Benchmark for itsiite (Ba2CaSi4B2O14)

Volume. Calculations give 13.43 Å³/atom with PBE0 and 13.41 Å³/atom with r2SCAN. Experiment gives 13.43 Å³/atom (diffraction).